Calculated properties

Task: estimate the HSE06 result for a strontium atom occupying a magnesium lattice site (SrMg) in CaMgRuH6 in F-43m (substituted fraction x = 1/8).
Answer: computed largest gap near EF 4.098 eV and computed E_LUMO − E_HOMO 4.098 eV

Task: estimate the PBEsol result for a niobium atom occupying a magnesium lattice site (NbMg) in rocksalt MgO (doped with 12.5% niobium).
Answer: computed largest gap near EF 3.789 eV and computed E_LUMO − E_HOMO 0.000 eV
When undoped MgO (rock salt, Fm-3m) is measured, the band gap is 7.83 eV.